PbPt2S2Te [P-4m2], +0.8% biaxial strain in the (100) plane / PBE (remark: doubtful) / density of states within about 0.4 eV of the Fermi level: 0.280 states/eV per atom
MnFe2 [C2/m] / PBEsol / density of states within about 0.4 eV of the Fermi level: 1.162 states/eV per atom / largest spin moment on one atom: 1.451 μB
TaW2N3 [P-6m2], +1% uniaxial strain along [0001] / r2SCAN / density of states within about 0.4 eV of the Fermi level: 0.375 states/eV per atom
cobalt pentlandite (Co9S8), +1.5% (110) biaxial strain / r2SCAN / density of states within about 0.4 eV of the Fermi level: 0.436 states/eV per atom / energy relative to the unstrained cell: 4.485 meV/atom / mean in-plane stress, positive in tension: 3.654 GPa
perovskite O3VY [Pnma, #62], Pnma symmetry before optimization / r2SCAN / density of states within about 0.4 eV of the Fermi level: 0.341 states/eV per atom / spin polarisation near the Fermi level: 99.99 % / largest spin moment on one atom: 1.824 μB; vs expt.: ordered moment = 1.72 μB (low-temperature perovskite phase (below 75 K), single crystal, for V, neutron diffraction magnetic refinement)
HfNbO8TaTi [Cmm2, #35] / PBE / density of states within about 0.4 eV of the Fermi level: 0.424 states/eV per atom / spin polarisation near the Fermi level: 60.86 % / largest spin moment on one atom: 0.742 μB
Al8Cu4Y [I4/mmm, #139], -1.5% [110] uniaxial strain / PBE / density of states within about 0.4 eV of the Fermi level: 0.276 states/eV per atom / energy relative to the unstrained cell: 1.859 meV/atom / uniaxial stress, positive in tension: -2.563 GPa
CoNiO4Zn [Imma, #74] / PBE / density of states within about 0.4 eV of the Fermi level: 0.351 states/eV per atom / spin polarisation near the Fermi level: 67.89 % / largest spin moment on one atom: 0.847 μB
C3CrSi3Ta5 [Cm, #8] / PW91 / density of states within about 0.4 eV of the Fermi level: 0.433 states/eV per atom
Mo2NbS8W [P-6m2, #187] / rVV10 (remark: doubtful) / density of states within about 0.4 eV of the Fermi level: 0.190 states/eV per atom
FeLiNbO4 [Imma, #74], +2.4% [100] uniaxial strain / LDA (remark: doubtful) / density of states within about 0.4 eV of the Fermi level: 0.374 states/eV per atom
SnSi9C2 [Cm], -3% uniaxial strain along [010] / SCAN / density of states within about 0.4 eV of the Fermi level: 0.136 states/eV per atom